Simulation summary

r2SCAN predicts that Hg2 Sb1 Zr1 (I4̄m2) has a second-order elastic constant C13 of 66.72 GPa, a second-order elastic constant C33 of 135.8 GPa, a second-order elastic constant C44 of 17.80 GPa, a Poisson's ratio (Hill) of 0.366, a polycrystalline longitudinal sound velocity of 3.337 km s⁻¹ and a speed of sound (shear waves, polycrystal) of 1.534 km s⁻¹.
GW (G0W0 from HSE06) gives LiAlSe2 (I-42d) a calculated band gap of 4.6 eV. When LiAlSe2 (Pna21) is measured, the band gap is 3.6 eV (powder, optical band gap).